First-principles data

* Bi₄O₄Cl₃Br (space group Amm2, #38): PBE+D3(BJ) unit cell dimension a 3.908 Å, lattice constant b 7.816 Å, lattice constant c 15.12 Å, density ρ 7.812 g cm⁻³, average nearest-neighbor distance ⟨dNN⟩ 2.578 Å, average spacing between adjacent layers 7.558 Å
* ZnSiSb₂ (space group P3m1, #156), Ga dopant on a Si site (GaSi), x_Ga = 11.1%: GGA-PBE unit cell dimension a 4.309 Å, lattice constant c 7.129 Å, ⟨d⟩ from the doped site to its 4 NNs 2.738 Å, per-atom volume change ΔV/V0 0.103 %
* ordered Ge₀.₁Si₀.₉ (space group Cm, #8): r²SCAN unit cell dimension a 6.690 Å, lattice constant b 3.864 Å, lattice constant c 15.90 Å
* InAlPAs (space group Pmm2, #25), Zn dopant on an Al site (ZnAl) (site 1 of 3), substitution level 1/6: GGA-PBEsol unit cell dimension a 4.024 Å, lattice constant b 4.085 Å, lattice constant c 17.47 Å, ⟨d⟩ from the doped site to its 4 NNs 2.390 Å, per-atom volume change ΔV/V0 -0.358 %
* Y2ScInN4 (space group R3m), C substituting for N (next to 3 In and 3 Y), 6.25% C: GGA-PBEsol unit cell dimension a 3.362 Å, lattice constant c 32.27 Å, ⟨d⟩ from the doped site to its 6 NNs 2.359 Å, per-atom volume change ΔV/V0 0.714 %
* GaAl5N6 (space group Cm), O substituting for N (site 4 of 6), 16.7% O: GGA-PBE unit cell dimension a 11.56 Å, lattice constant b 3.140 Å, lattice constant c 7.619 Å, ⟨d⟩ from the doped site to its 4 NNs 1.994 Å, per-atom volume change ΔV/V0 2.665 %
* MgAu₂PbSn₂ (space group R3m, #160), Cd dopant on a Pb site (CdPb), substitution level 1/4: GGA-PBEsol unit cell dimension a 4.614 Å, lattice constant c 23.26 Å, ⟨d⟩ from the doped site to its 10 NNs 3.128 Å, per-atom volume change ΔV/V0 -1.891 %
* rock-salt MgSe (space group Fm-3m): GGA-PBE unit cell dimension a 5.504 Å, density ρ 4.114 g cm⁻³, average nearest-neighbor distance ⟨dNN⟩ 2.752 Å, mean separation ⟨d⟩ between magnesium and its 6 closest neighbors 2.752 Å [expt.: a = 5.451 Å (NaCl type), density = 4.2 g/cm³ (rock salt)]
* 1T-SnSe2 (space group P-3m1): PBE+D3(BJ) unit cell dimension a 3.847 Å, lattice constant c 5.978 Å [expt.: a = 3.81, c = 6.14 Å (single crystal)]
* MoSeTe (space group P63mc), Sb substituting for Se, under +1% of biaxial strain in the (0001) plane, 1 in 8: PBE+D3(BJ) unit cell dimension a 3.420 Å, lattice constant c 12.96 Å, ⟨d⟩ from the doped site to its 3 NNs 2.715 Å, per-atom volume change ΔV/V0 -1.096 %
* NbMoSe3Te (space group P3m1), under +0.8% of biaxial strain in the (0001) plane (on the ordered crystal's own axes): rev-vdW-DF2 unit cell dimension a 3.420 Å, lattice constant c 13.24 Å
* alpha-Sn: LDA unit cell dimension a 6.474 Å, density ρ 5.812 g cm⁻³, average nearest-neighbor distance ⟨dNN⟩ 2.803 Å, minimum interatomic distance excluding H atoms 2.803 Å [expt.: a = 6.49 Å (α (grey, cubic)), density = 5.77 g/cm³ (α (gray), 293 K)]
* NbWS₂Se₂ (space group P-6m2, #187), Br dopant on a Se site (BrSe), x_Br = 12.5%: PBE+D3(BJ) unit cell dimension a 3.274 Å, lattice constant c 12.43 Å, ⟨d⟩ from the doped site to its 3 NNs 2.644 Å, per-atom volume change ΔV/V0 0.418 %
* δ-WN (space group P-6m2, #187): GGA-PBEsol unit cell dimension a 2.843 Å, lattice constant c 2.875 Å, density ρ 16.32 g cm⁻³, average nearest-neighbor distance ⟨dNN⟩ 2.182 Å, closest atom–atom distance 2.182 Å [expt.: a = 2.893, c = 2.826 Å (simple hexagonal, 298 K), density = 15940 kg/m³, or 15.94 g/cm³ (hexagonal)]
* InAl2P3 (space group I-4m2): GGA-PBEsol unit cell dimension a 3.961 Å, lattice constant c 16.81 Å, density ρ 3.296 g cm⁻³, average nearest-neighbor distance ⟨dNN⟩ 2.401 Å, mean separation ⟨d⟩ between indium and its 4 closest neighbors 2.519 Å
* ordered Ga₀.₅Al₀.₅P (space group P3m1, #156): GGA-PBE unit cell dimension a 3.884 Å, lattice constant c 6.389 Å, density ρ 3.157 g cm⁻³, average nearest-neighbor distance ⟨dNN⟩ 2.381 Å, closest atom–atom distance 2.378 Å
* Mg3HgF8 (space group P2/m): r²SCAN unit cell dimension a 4.684 Å, lattice constant b 3.114 Å, lattice constant c 9.939 Å, density ρ 4.875 g cm⁻³, average nearest-neighbor distance ⟨dNN⟩ 2.001 Å, mean separation ⟨d⟩ between mercury and its 6 closest neighbors 2.299 Å
* PdPt, (101) film, t_film ≈ 11 Å, surface ∥ parent {111}_cubic: GGA-PBE unit cell dimension a 2.793 Å, lattice constant b 4.833 Å, average nearest-neighbor distance ⟨dNN⟩ 2.767 Å, thickness between the outermost atoms 9.203 Å
* Sn2AsPCl2 (space group Pm), S substituting for As, 12.5% S: r2SCAN+D3(BJ) unit cell dimension a 6.373 Å, lattice constant b 4.030 Å, lattice constant c 6.917 Å, ⟨d⟩ from the doped site to its 3 NNs 2.544 Å, per-atom volume change ΔV/V0 0.372 %
* fcc Cu, substitutional Pb dopant (PbCu), substitution level 1/27: GGA-PBEsol unit cell dimension a 3.630 Å, ⟨d⟩ from the doped site to its 12 NNs 2.646 Å, per-atom volume change ΔV/V0 4.298 %
* RbCd₄As₃ (space group R-3m, #166), P dopant on an As site (PAs) (8-fold site), substitution level 1/12: GGA-PBEsol unit cell dimension a 4.463 Å, lattice constant c 36.56 Å, ⟨d⟩ from the doped site to its 8 NNs 2.859 Å, per-atom volume change ΔV/V0 -0.599 %
* TiSi (space group Cmmm), Ta substituting for Ti, 1 in 16: GGA-PBEsol unit cell dimension a 3.594 Å, lattice constant b 4.175 Å, lattice constant c 3.787 Å, ⟨d⟩ from the doped site to its 12 NNs 2.750 Å, per-atom volume change ΔV/V0 0.662 %
* orthorhombic NiGe: GGA-PBE unit cell dimension a 5.376 Å, lattice constant b 3.496 Å, lattice constant c 5.832 Å, density ρ 7.959 g cm⁻³, average nearest-neighbor distance ⟨dNN⟩ 2.352 Å, closest atom–atom distance 2.352 Å [expt.: a = 5.381, b = 3.428, c = 5.811 Å (diffraction, on the paper's own axes)]
* Cs2AgSbCl6 (space group I4/mmm), Te substituting for Cl, 1 in 18: GGA-PBEsol unit cell dimension a 7.480 Å, lattice constant c 10.61 Å, ⟨d⟩ from the doped site to its 2 NNs 2.735 Å, per-atom volume change ΔV/V0 0.646 %
* PbSnSTe (space group R3m, #160): GGA-PBEsol unit cell dimension a 4.302 Å, lattice constant c 20.98 Å
* MoCo₂B₄ (space group Immm, #71): GGA-PBEsol unit cell dimension a 3.007 Å, lattice constant b 3.034 Å, lattice constant c 12.37 Å, density ρ 7.568 g cm⁻³, average nearest-neighbor distance ⟨dNN⟩ 1.926 Å, closest atom–atom distance 1.783 Å [expt.: a = 3.018, b = 3.079, c = 12.57 Å (diffraction, on the paper's own axes)]
* IrPdGe (space group P4/nmm): GGA-PBE unit cell dimension a 3.894 Å, lattice constant c 6.338 Å
* spinel ZnIn₂O₄ (space group Fd-3m, #227): GGA-PBE unit cell dimension a 9.054 Å, density ρ 6.425 g cm⁻³, average nearest-neighbor distance ⟨dNN⟩ 2.100 Å, mean separation ⟨d⟩ between zinc and its 4 closest neighbors 2.057 Å
* Lu₈Te (space group P-62m, #189): r²SCAN unit cell dimension a 8.949 Å, lattice constant c 3.692 Å [expt.: a = 9, c = 3.687 Å (diffraction)]
* Fe₂CoNi₂ (space group I4mm, #107): GGA-PBEsol unit cell dimension a 2.428 Å, lattice constant c 18.09 Å
* Pd₈PI (space group P-4, #81), As dopant on a P site (AsP), substitution level 1/4: GGA-PBE unit cell dimension a 5.320 Å, lattice constant c 5.892 Å, ⟨d⟩ from the doped site to its 8 NNs 2.465 Å, per-atom volume change ΔV/V0 0.597 %
* Pt2PbO4 (space group P-1), N substituting for O (site 4 of 4), 12.5% N: GGA-PBEsol unit cell dimension a 5.549 Å, lattice constant b 6.133 Å, lattice constant c 6.660 Å, ⟨d⟩ from the doped site to its 3 NNs 1.938 Å, per-atom volume change ΔV/V0 -0.442 %